First-principles data

monoclinic Mg2CdGeO4 (space group Cm) by GGA-PBEsol (remark: doubtful: the gap is so narrow that the bands may be inverted) -> hole mass (harmonic mean over directions) 1.721 m_e
orthorhombic La2Co2PbGe3Si2 (space group Iba2) by HSE -> density of states within about 0.4 eV of the Fermi level 0.276 states/eV per atom
triclinic Sn2BiSbTe5 (space group P1), P1-ordered, unlike-pair fraction 67% by PET-OMat-S (machine-learned potential) -> bulk modulus 25 GPa
KCoO2 (space group P63/mmc) by r²SCAN -> volume 11.0 Å³/atom; vs experiment: KCoO2 (P4/nmm): volume = 14.36 Å³/atom (diffraction)
rhombohedral CdAt2 (space group R-3m) by DD-r2SCANH -> calculated smallest direct gap 2.773 eV
hexagonal Co2B3 (space group P6_3/mmc) by GGA-PBEsol -> elastic constant C33 622.5 GPa, elastic constant C44 213.7 GPa, Poisson's ratio (Hill average) 0.333, longitudinal speed of sound in a polycrystal 8.158 km/s, transverse speed of sound in a polycrystal 4.080 km/s, elastic Debye temperature 685.5 K
VCo6Ge (space group P4/mmm) by LDA -> net moment 0.45 μB/atom
tetragonal Hf5Bi4 (space group I4/m), (001)-plane biaxial strain: -1.6% by LDA -> density of states within about 0.2 eV of the Fermi level 1.154 states/eV per atom
monoclinic Pb3Te4 (space group C2/m) by GGA-PBEsol -> volume 34.3 Å³/atom
orthorhombic Co5Al7 (space group Amm2), shear strain of +3% between the [100] and [010] directions by HSE -> calculated band gap 0.00 eV
tetragonal AgAlSnSe4 (space group I-4) by GGA-PBEsol -> volume 26.2 Å³/atom
rhombohedral RuCo3GeSi3 (space group R3) by r²SCAN -> net moment 0.15 μB/atom
tetragonal WCoNi2Ge2 (space group P4mm) by r²SCAN -> density 10.69 g/cm³, mean distance to the nearest neighbour 2.395 Å, lattice constant a 3.565 Å, lattice constant c 6.177 Å, mean distance from the Co site to its 13 nearest neighbours 2.803 Å
monoclinic MgCuAgZn6 (space group Cm), (010)-plane biaxial strain: +1.5% by r²SCAN -> density of states within about 0.2 eV of the Fermi level 0.256 states/eV per atom, mean in-plane stress, positive in tension 1.344 GPa
Y2InGaAl3P7 (space group Cm) by GW (G0W0@r2SCAN) -> calculated band gap 2.06 eV
monoclinic Te3Se4 (space group C2/m), under 3 GPa pressure by HSE06+D3(BJ) -> density of states within about 0.2 eV of the Fermi level 0.037 states/eV per atom
trigonal ordered Si0.5Sn0.5 (space group P-3m1), +2% uniaxial deformation along [11-20] by CHGNet 0.3.0 (machine-learned potential) -> energy relative to the unstrained cell 0.802 meV/atom, uniaxial stress, positive in tension 0.453 GPa
monoclinic La2C2As4ClF (space group Pm) by PET-MAD-S 1.6 (machine-learned potential) (remark: without LO-TO splitting) -> top optical phonon 1129 cm-1
orthorhombic Ge2HfSiO8 (space group Pmmm) by r²SCAN -> density 6.785 g/cm³, mean distance to the nearest neighbour 1.862 Å, lattice constant a 2.914 Å, lattice constant b 6.285 Å, lattice constant c 6.413 Å, mean distance from the Hf site to its 6 nearest neighbours 2.019 Å
tetragonal Li2MnCl4 (space group I-42m) by WC -> largest spin moment on one atom 4.255 μB
monoclinic Cu2CdSiSe2Te2 (space group C2) by HSE -> calculated band gap 1.32 eV
rhombohedral Hg3Ga2O6 (space group R-3c) by r²SCAN -> volume 17.2 Å³/atom
monoclinic Cs3Fe2NiF9 (space group C2) by r²SCAN -> largest spin moment on one atom 3.680 μB
monoclinic DyHO2 (space group P2_1/m) by MACE-MPA-0 (machine-learned potential) -> volume 11.3 Å³/atom
hexagonal Ca3PdGa3Ge2 (space group P-62m), (0001)-plane biaxial strain: +3% by PET-OMAD-S (machine-learned potential) -> energy relative to the unstrained cell 11.21 meV/atom, mean in-plane stress, positive in tension 2.695 GPa
cubic CdPtSn (space group F-43m) by rVV10 -> density of states within about 0.2 eV of the Fermi level 0.456 states/eV per atom, mean Fermi velocity 9.157 10⁵ m/s, shear modulus (Hill average) 19.18 GPa, Young's modulus (Hill average) 53.40 GPa, elastic constant C11 107.6 GPa, elastic constant C12 69.66 GPa
Li2AgAsSeS3 (space group Cm) by r²SCAN -> volume 21.8 Å³/atom
Pt4Cu3 (space group I4/mmm) by LDA (remark: doubtful: it includes the strain energy of another functional's geometry) -> energy of formation -0.07 eV/atom
tetragonal RbAgC2 (space group P4_2/mmc) by r²SCAN -> bulk modulus 26 GPa
monoclinic CaTiF5 (space group C2/c) by HISS -> largest spin moment on one atom 0.770 μB
rhombohedral Ba2SbTaO6 (space group R-3), under 6 GPa pressure by rev-vdW-DF2 -> mean electron mass 0.49 m_e
Ta5WFe4 (space group P4/mmm), at 3 GPa by PET-OMat-S (machine-learned potential) -> volume 14.8 Å³/atom